Simulation summary

Q: What does MACE-MPA-0 (machine-learned potential) give for trigonal CrHf₃N₆Ta₂ (No. 156)?
A: The polycrystalline shear modulus in the Voigt-Reuss-Hill approximation is 116.3 GPa, the E_Hill is 307.7 GPa, the single-crystal elastic constant C11 is 521.1 GPa, the single-crystal elastic constant C12 is 219.6 GPa, the single-crystal elastic constant C13 is 161.7 GPa and the single-crystal elastic constant C33 is 478.5 GPa.

Q: What does vdW-DF-cx give for antifluorite dimagnesium germanide?
A: The polycrystalline shear modulus in the Voigt-Reuss-Hill approximation is 44.42 GPa, the E_Hill is 103.9 GPa, the single-crystal elastic constant C11 is 113.2 GPa, the single-crystal elastic constant C12 is 21.95 GPa and the single-crystal elastic constant C44 is 43.62 GPa.
Experiment gives Mg2Ge (Fm-3m) a shear modulus of 46.8 GPa (Voigt average from measured stiffnesses), a C11 of 118 GPa (single crystal, 298 K, adiabatic), a C12 of 23 GPa (sound velocities) and a C44 of 46.5 GPa (sound velocities).

Task: estimate the PET-OMat-S (machine-learned potential) result for orthorhombic NbPb₆V₂ (No. 21).
Answer: polycrystalline shear modulus in the Voigt-Reuss-Hill approximation 16.58 GPa, E_Hill 43.73 GPa, VRH Poisson's ratio 0.319, speed of sound (longitudinal, polycrystalline) 2.395 km s⁻¹, speed of sound (shear waves, polycrystal) 1.234 km s⁻¹ and Debye characteristic temperature from elastic data 141.9 K

Q: What does r²SCAN give for CeNiPb (P63/mmc)?
A: The polycrystalline shear modulus in the Voigt-Reuss-Hill approximation is 12.15 GPa, the E_Hill is 34.73 GPa, the single-crystal elastic constant C11 is 119.7 GPa, the single-crystal elastic constant C12 is 118.6 GPa, the single-crystal elastic constant C13 is 57.89 GPa and the single-crystal elastic constant C33 is 81.66 GPa.

Task: estimate the SevenNet-0 (machine-learned potential) result for cubic AuCo₇ (No. 225) (in the Co₇Cu lattice).
Answer: polycrystalline shear modulus in the Voigt-Reuss-Hill approximation 73.23 GPa, E_Hill 200.2 GPa, single-crystal elastic constant C11 309.9 GPa, single-crystal elastic constant C12 220.8 GPa, single-crystal elastic constant C44 102.2 GPa and VRH Poisson's ratio 0.367

Task: estimate the PET-OMAD-S (machine-learned potential) result for tetragonal BeSeTeZn (No. 119).
Answer: polycrystalline shear modulus in the Voigt-Reuss-Hill approximation 32.48 GPa, E_Hill 82.60 GPa, ω_max(Γ) of the simulation cell 527.0 cm-1, ΔE relative to the Pmm2 configuration 5.664 meV/atom, VRH Poisson's ratio 0.272 and speed of sound (longitudinal, polycrystalline) 4.442 km s⁻¹

Task: estimate the PET-OMAD-S (machine-learned potential) result for rhombohedral CaN₂Zr (No. 166).
Answer: polycrystalline shear modulus in the Voigt-Reuss-Hill approximation 127.6 GPa, E_Hill 303.8 GPa, single-crystal elastic constant C11 351.4 GPa, single-crystal elastic constant C12 80.90 GPa, single-crystal elastic constant C13 68.27 GPa and single-crystal elastic constant C33 336.4 GPa

Q: What does PET-MAD-S 1.6 (machine-learned potential) give for orthorhombic GaNb₂Sn₃ (No. 43)?
A: The polycrystalline shear modulus in the Voigt-Reuss-Hill approximation is 36.94 GPa, the E_Hill is 97.24 GPa, the VRH Poisson's ratio is 0.316, the speed of sound (longitudinal, polycrystalline) is 4.207 km s⁻¹, the speed of sound (shear waves, polycrystal) is 2.181 km s⁻¹ and the Debye characteristic temperature from elastic data is 260.2 K.

Task: estimate the PET-MAD-S 1.6 (machine-learned potential) result for hexagonal CuP₂Ta₆ (No. 189) (remark: doubtful: the cell is unstable against strain in DFT).
Answer: polycrystalline shear modulus in the Voigt-Reuss-Hill approximation 95.67 GPa, E_Hill 248.6 GPa, single-crystal elastic constant C11 342.9 GPa, single-crystal elastic constant C12 163.3 GPa, single-crystal elastic constant C13 137.9 GPa and single-crystal elastic constant C33 300.4 GPa

Task: estimate the r²SCAN result for rhombohedral MgO₈S₂Sr (No. 148).
Answer: polycrystalline shear modulus in the Voigt-Reuss-Hill approximation 42.82 GPa, E_Hill 105.4 GPa, single-crystal elastic constant C11 137.4 GPa, single-crystal elastic constant C12 39.29 GPa and single-crystal elastic constant C13 40.41 GPa

Task: estimate the PET-MAD-S 1.6 (machine-learned potential) result for tetragonal Br₅ClCs₂Zr (No. 107).
Answer: polycrystalline shear modulus in the Voigt-Reuss-Hill approximation 6.53 GPa, E_Hill 16.46 GPa, single-crystal elastic constant C11 21.42 GPa, single-crystal elastic constant C12 5.27 GPa, single-crystal elastic constant C13 7.69 GPa and single-crystal elastic constant C33 18.70 GPa

Task: estimate the PET-MAD-S 1.6+D3(BJ) (machine-learned potential) result for orthorhombic PoSZr (No. 62).
Answer: polycrystalline shear modulus in the Voigt-Reuss-Hill approximation 13.87 GPa, E_Hill 35.70 GPa and VRH Poisson's ratio 0.286

Q: What does PET-OMat-S+D3(BJ) (machine-learned potential) give for In4Ge4Te3S (Pm)?
A: The polycrystalline shear modulus in the Voigt-Reuss-Hill approximation is 17.06 GPa, the E_Hill is 42.99 GPa and the VRH Poisson's ratio is 0.260.

Task: estimate the PET-OMat-S (machine-learned potential) result for hexagonal Ag₃La₂Ni₃Sr (No. 189).
Answer: polycrystalline shear modulus in the Voigt-Reuss-Hill approximation 9.96 GPa, E_Hill 28.30 GPa, single-crystal elastic constant C11 83.40 GPa, single-crystal elastic constant C12 77.74 GPa, single-crystal elastic constant C13 43.47 GPa and single-crystal elastic constant C33 66.44 GPa

Task: estimate the PET-MAD-S 1.6 (machine-learned potential) result for rhombohedral HgSSe₅Zn₅ (No. 146).
Answer: polycrystalline shear modulus in the Voigt-Reuss-Hill approximation 25.31 GPa, E_Hill 66.53 GPa, single-crystal elastic constant C11 95.33 GPa, single-crystal elastic constant C12 45.02 GPa, single-crystal elastic constant C13 35.91 GPa and single-crystal elastic constant C33 113.9 GPa

Task: estimate the SevenNet-0 (machine-learned potential) result for Ba4Ge3O10 (I4/mmm).
Answer: polycrystalline shear modulus in the Voigt-Reuss-Hill approximation 60.77 GPa, E_Hill 153.9 GPa, single-crystal elastic constant C11 177.0 GPa, single-crystal elastic constant C12 77.27 GPa, single-crystal elastic constant C13 76.51 GPa and single-crystal elastic constant C33 172.0 GPa

Task: estimate the PET-MAD-S 1.6 (machine-learned potential) result for hexagonal Nb₃Ta₄ (No. 191) (in the Ta₄V₃ lattice).
Answer: polycrystalline shear modulus in the Voigt-Reuss-Hill approximation 88.72 GPa, E_Hill 236.1 GPa, single-crystal elastic constant C11 378.5 GPa, single-crystal elastic constant C12 171.7 GPa, single-crystal elastic constant C13 158.7 GPa and single-crystal elastic constant C33 355.6 GPa

Q: What does PET-OMat-S (machine-learned potential) give for tetragonal Fe₅GeV₄ (No. 123)?
A: The polycrystalline shear modulus in the Voigt-Reuss-Hill approximation is 55.59 GPa, the E_Hill is 151.7 GPa, the single-crystal elastic constant C11 is 220.1 GPa, the single-crystal elastic constant C12 is 169.2 GPa, the single-crystal elastic constant C13 is 159.3 GPa and the single-crystal elastic constant C33 is 264.6 GPa.

Task: estimate the MACE-MPA-0 (machine-learned potential) result for orthorhombic B₂PdPt₅ (No. 71).
Answer: polycrystalline shear modulus in the Voigt-Reuss-Hill approximation 56.41 GPa, E_Hill 156.1 GPa, VRH Poisson's ratio 0.383, speed of sound (longitudinal, polycrystalline) 4.229 km s⁻¹, speed of sound (shear waves, polycrystal) 1.841 km s⁻¹ and Debye characteristic temperature from elastic data 258.3 K

Task: estimate the MACE-MPA-0 (machine-learned potential) result for orthorhombic PbSiSr (No. 62).
Answer: polycrystalline shear modulus in the Voigt-Reuss-Hill approximation 11.96 GPa, E_Hill 32.63 GPa, VRH Poisson's ratio 0.364, speed of sound (longitudinal, polycrystalline) 2.998 km s⁻¹, speed of sound (shear waves, polycrystal) 1.386 km s⁻¹ and Debye characteristic temperature from elastic data 151.8 K

Task: estimate the MACE-MPA-0 (machine-learned potential) result for tetragonal FeOs₃Ta₁₂ (No. 139).
Answer: polycrystalline shear modulus in the Voigt-Reuss-Hill approximation 90.99 GPa, E_Hill 247.1 GPa, single-crystal elastic constant C11 405.6 GPa, single-crystal elastic constant C12 245.8 GPa, single-crystal elastic constant C13 221.0 GPa and single-crystal elastic constant C33 422.7 GPa

Task: estimate the PBEsol result for LuWN3 (R3c).
Answer: polycrystalline shear modulus in the Voigt-Reuss-Hill approximation 48.68 GPa, E_Hill 134.8 GPa, single-crystal elastic constant C11 391.1 GPa, single-crystal elastic constant C12 199.2 GPa and single-crystal elastic constant C13 121.5 GPa

Task: estimate the PBEsol result for rutile tin(IV) oxide (No. 136).
Answer: polycrystalline shear modulus in the Voigt-Reuss-Hill approximation 87.76 GPa, E_Hill 228.2 GPa, energy relative to the Pbca phase -57.33 meV/atom, VRH Poisson's ratio 0.300, speed of sound (longitudinal, polycrystalline) 6.710 km s⁻¹ and speed of sound (shear waves, polycrystal) 3.585 km s⁻¹
When it is measured, the shear modulus is 101.8 GPa (single crystal, average of measured elastic constants), the Young's modulus is 230 GPa (typical, dense ceramic), the Poisson's ratio is 0.29 (298 K), the longitudinal speed of sound is 7.02 km/s (rutile) and the transverse speed of sound is 3.4 km/s (cassiterite).

Q: What does PET-OMat-S (machine-learned potential) give for AlCoF6 (R-3)?
A: The polycrystalline shear modulus in the Voigt-Reuss-Hill approximation is 39.45 GPa, the E_Hill is 85.53 GPa, the single-crystal elastic constant C11 is 80.79 GPa, the single-crystal elastic constant C12 is -18.43 GPa, the single-crystal elastic constant C13 is 26.95 GPa and the single-crystal elastic constant C33 is 105.6 GPa.

Task: estimate the PET-OMat-S (machine-learned potential) result for orthorhombic CoGa₂O₆ (No. 58).
Answer: polycrystalline shear modulus in the Voigt-Reuss-Hill approximation 48.68 GPa, E_Hill 127.5 GPa, VRH Poisson's ratio 0.309, speed of sound (longitudinal, polycrystalline) 5.858 km s⁻¹, speed of sound (shear waves, polycrystal) 3.078 km s⁻¹ and Debye characteristic temperature from elastic data 466.9 K

Q: What does MACE-MPA-0 (machine-learned potential) give for rhombohedral Al₂InNi₄Y (No. 166)?
A: The polycrystalline shear modulus in the Voigt-Reuss-Hill approximation is 36.68 GPa, the E_Hill is 95.99 GPa, the single-crystal elastic constant C11 is 170.7 GPa, the single-crystal elastic constant C12 is 71.41 GPa, the single-crystal elastic constant C13 is 54.05 GPa and the single-crystal elastic constant C33 is 93.24 GPa.

Q: What does PET-OMat-S (machine-learned potential) give for trigonal BeHg₅Te₆ (No. 156)?
A: The polycrystalline shear modulus in the Voigt-Reuss-Hill approximation is 13.32 GPa, the E_Hill is 35.50 GPa, the single-crystal elastic constant C11 is 51.20 GPa, the single-crystal elastic constant C12 is 29.39 GPa, the single-crystal elastic constant C13 is 21.99 GPa and the single-crystal elastic constant C33 is 69.27 GPa.

Task: estimate the EAM (force field) result for tetragonal Fe₃Ni (No. 123).
Answer: polycrystalline shear modulus in the Voigt-Reuss-Hill approximation 63.99 GPa, E_Hill 169.3 GPa, energy relative to the R3̄m phase 2.83 meV/atom, VRH Poisson's ratio 0.323, speed of sound (longitudinal, polycrystalline) 5.509 km s⁻¹ and speed of sound (shear waves, polycrystal) 2.819 km s⁻¹

Q: What does MACE-MPA-0 (machine-learned potential) give for RuGa2Al6 (P-62m)?
A: The polycrystalline shear modulus in the Voigt-Reuss-Hill approximation is 26.98 GPa, the E_Hill is 73.77 GPa, the single-crystal elastic constant C11 is 144.6 GPa, the single-crystal elastic constant C12 is 88.25 GPa, the single-crystal elastic constant C13 is 73.30 GPa and the single-crystal elastic constant C33 is 100.0 GPa.

Q: What does r²SCAN give for Ti6Ga2O (Fm-3m)?
A: The polycrystalline shear modulus in the Voigt-Reuss-Hill approximation is 59.76 GPa, the E_Hill is 157.8 GPa, the single-crystal elastic constant C11 is 183.1 GPa, the single-crystal elastic constant C12 is 127.8 GPa, the single-crystal elastic constant C44 is 99.52 GPa and the VRH Poisson's ratio is 0.320.

Task: estimate the PET-OMat-S+D3(BJ) (machine-learned potential) result for trigonal S₂Se₂SnZr (No. 164).
Answer: polycrystalline shear modulus in the Voigt-Reuss-Hill approximation 23.07 GPa, E_Hill 57.74 GPa, single-crystal elastic constant C11 121.4 GPa, single-crystal elastic constant C12 35.20 GPa, single-crystal elastic constant C13 13.49 GPa and single-crystal elastic constant C33 39.69 GPa

Q: What does PET-OMat-S (machine-learned potential) give for Pt5AgP (P4/mmm)?
A: The polycrystalline shear modulus in the Voigt-Reuss-Hill approximation is 43.76 GPa, the E_Hill is 122.1 GPa, the single-crystal elastic constant C11 is 242.7 GPa, the single-crystal elastic constant C12 is 207.8 GPa, the single-crystal elastic constant C13 is 153.7 GPa and the single-crystal elastic constant C33 is 243.5 GPa.